Ge$_2$PdPt$_3$Si$_2$ (space group No. 6)
functional: PBE
V/N: 16.1 Å3/atom

ZrCl$_4$ (zirconium tetrachloride) (space group No. 13)
functional: PBE+D3(BJ)
V/N: 27.6 Å3/atom
measured: volume = 27.82 Å³/atom (diffraction)

AsIn$_3$P$_2$ (space group No. 156), -1.5% isotropic strain within the (0001) plane
functional: r2SCAN
V/N: 26.1 Å3/atom

In$_3$P$_2$Sb (space group No. 44)
functional: MACE-MPA-0 (machine-learned potential)
V/N: 29.3 Å3/atom